First-principles data

- BaAuBi (space group P63/mmc): DFT-PBE volume per atom 34 Å^3/atom [experiment: volume 31.84 Å³/atom (diffraction)]
- ZrHfCN (space group P4/mmm, tetragonal): DFT-PBEsol volume per atom 12 Å^3/atom
- PdCoSi2 (space group Pmmn, orthorhombic): optB88-vdW volume per atom 13 Å^3/atom
- FeCo2 (space group P-6m2, hexagonal): PET-OMat-S (machine-learned potential) volume per atom 11 Å^3/atom
- TiSnSe4 (space group P3m1): SevenNet-l3i5+D3(BJ) (machine-learned potential) volume per atom 24 Å^3/atom
- HfZr2MoC4 (space group Cm, monoclinic): DFT-PBEsol volume per atom 13 Å^3/atom
- Ta2Mo (space group Fmmm, orthorhombic): DFT-PBE volume per atom 17 Å^3/atom
- CuAu-ordered Ga2SbAs (space group P-4m2), 1 + 1 superlattice: PET-OMAD-S (machine-learned potential) volume per atom 26 Å^3/atom